First-principles data

compound, symmetry, case, functional, remark, atomic volume [A^3/atom], experiment
orthorhombic BaCaCd2Bi4, No. 74, -, DFT-PBEsol, -, 30.1, -
InGa3Al4As8, C2, -, DFT-r2SCAN, -, 23.5, -
Fe3PdNi12, P4/mmm, -, DFT-PBEsol, -, 10.8, -
tetragonal ThMn2Si2, No. 139, parallel spin alignment, DFT-PBEsol, -, 16.0, ThMn2Si2 (I4/mmm): volume 16.70 Å³/atom (diffraction)
trigonal Cr4Cd2CAs, No. 164, -, HISS, not the ground state; doubtful, 13.3, -
rhombohedral NaScTe2, No. 166, -, GAM, -, 31.0, -
orthorhombic MgNb2O5, No. 63, -, SG4, -, 12.3, -
triclinic CuGaClBr3, No. 1, -, PET-OMAD-S (machine-learned potential), -, 28.0, -
Fe5CoRh2, I4/mmm, -, MACE-MPA-0 (machine-learned potential), -, 12.8, -
hexagonal TiIrGe, No. 187, -, DFT-r2SCAN, -, 15.0, -
Nb6C3N, R3, -, PET-MAD-S 1.6 (machine-learned potential), -, 12.9, -
rhombohedral Ni2Cu4Al, No. 160, (0001)-plane biaxial strain: -1.6%, EAM (force field), -, 11.8, -
Ti3Te4, C2/m, at 4.5 GPa, GAM, -, 22.6, -
monoclinic Ca2Cd3Cu2, No. 12, (001)-plane biaxial strain: -1.6%, DFT-PBEsol, -, 20.7, -
Ga3Al5As8, Cm, +2.25% uniaxial strain along [001], GFN1-xTB (tight binding), -, 22.7, -
tetragonal CrAu3, No. 139, -, DFT-HSE06, -, 17.1, -